{"compound": "monoclinic C2MgN2Se2", "space_group": "P2_1/c, no. 14", "system": "4.5 GPa", "method": "HSE12s", "theoretical minimum direct band gap [eV]": 3.695}
{"compound": "monoclinic TaMnSe5", "space_group": "P2_1/m, no. 11", "method": "rVV10", "remark": "not the ground state", "D(E) averaged from about 0.4 eV below to about 0.4 eV above E_F [states/eV per atom]": 0.406, "electron spin polarization in an energy window around E_F [%]": 21.78, "maximum spin magnetic moment on a single atom [μB]": 3.428}
{"compound": "tetragonal Zr4Ta4TeSe3", "space_group": "I4mm, no. 107", "method": "rVV10", "remark": "without LO-TO splitting", "ω_max(Γ) [cm^-1]": 247}
{"compound": "CoAu3", "space_group": "Pm-3m", "system": "on the lattice of CoPt3", "method": "MN15-L", "remark": "doubtful", "net magnetic moment μ [μ_B/atom]": 0.51}
{"compound": "monoclinic Bi2AsSe2", "space_group": "C2/m, no. 12", "system": "6 GPa", "method": "rVV10", "theoretical band gap [eV]": 0.00}
{"compound": "tetragonal AuCu3", "space_group": "I4/mmm, no. 139", "method": "optB86b-vdW", "volume per atom [Å³/atom]": 13.2, "experiment": "AuCu3 (Pm-3m): volume 13.08 Å³/atom (diffraction)"}
{"compound": "orthorhombic K2CdSiTe4", "space_group": "Fmm2, no. 42", "system": "+2.25% isotropic strain within the (010) plane", "method": "r²SCAN", "volume per atom [Å³/atom]": 34.6}
{"compound": "IrGe", "space_group": "P21/c", "method": "r²SCAN", "ΔH_f [eV per atom]": -0.22, "experiment": "IrGe (Pnma): formation enthalpy -66.2 kJ/mol (by direct synthesis calorimetry)"}
{"compound": "tetragonal CaIn2Sb", "space_group": "P4/mmm, no. 123", "method": "PET-MAD-S 1.6 (machine-learned potential)", "lowest zone-center optical phonon frequency (negative if imaginary) [cm^-1]": -65.16}
{"compound": "trigonal Sb2Te3", "space_group": "P-3m1, no. 164", "method": "TASK", "theoretical band gap [eV]": 0.58, "experiment": "Sb2Te3 (R-3m): band gap 0.3 eV (300 K)"}
{"compound": "tetragonal Ca2ScVO6", "space_group": "P4/mmm, no. 123", "method": "r²SCAN", "ΔH_f [eV per atom]": -3.09}
{"compound": "cubic NbMo4Co", "space_group": "F-43m, no. 216", "method": "GGA-PBEsol", "remark": "not the ground state", "incompressibility [GPa]": 209}
{"compound": "monoclinic HfMoSn2S8", "space_group": "C2/m, no. 12", "method": "LDA", "D(E) averaged from about 0.4 eV below to about 0.4 eV above E_F [states/eV per atom]": 0.460}
{"compound": "trigonal FePtSe", "space_group": "P-3m1, no. 164", "method": "HSE06+D3(BJ)", "remark": "doubtful: it includes the strain energy of another functional's geometry", "ΔH_f [eV per atom]": -0.05}
{"compound": "tetragonal FrRb2VTe4", "space_group": "I-42m, no. 121", "method": "DSH", "theoretical band gap [eV]": 2.55}
{"compound": "TiIr2Ga", "space_group": "I4/mmm", "method": "PET-OMat-S (machine-learned potential)", "ΔH_f [eV per atom]": -0.77}
{"compound": "Cd3Zn2Te4Se", "space_group": "Cm", "method": "revM06", "theoretical minimum direct band gap [eV]": 2.882}
{"compound": "tetragonal RuNiAl2", "space_group": "P4/mmm, no. 123", "method": "MACE-MPA-0 (machine-learned potential)", "lowest zone-center optical phonon frequency (negative if imaginary) [cm^-1]": 151.0}
{"compound": "cubic RbTlRuF6", "space_group": "F-43m, no. 216", "method": "GGA-PBEsol", "net magnetic moment μ [μ_B/atom]": 0.22}
{"compound": "tetragonal ScPb2TaO6", "space_group": "P4/mbm, no. 127", "method": "r²SCAN", "volume per atom [Å³/atom]": 13.4}
{"compound": "monoclinic NaLi3H4Se4", "space_group": "P2, no. 3", "method": "DD-r²SCANH", "theoretical minimum direct band gap [eV]": 5.215}
{"compound": "Ti2Ge", "space_group": "I4/mcm", "method": "PET-MAD-S 1.6 (machine-learned potential)", "volume per atom [Å³/atom]": 16.2}
{"compound": "monoclinic Ag2CdSiS2Se2", "space_group": "C2, no. 5", "method": "mBJ", "directionally averaged hole effective mass (harmonic mean) [m₀]": 1.268}
{"compound": "CS2", "space_group": "R-3m", "method": "DD-r²SCANH", "theoretical band gap [eV]": 5.71}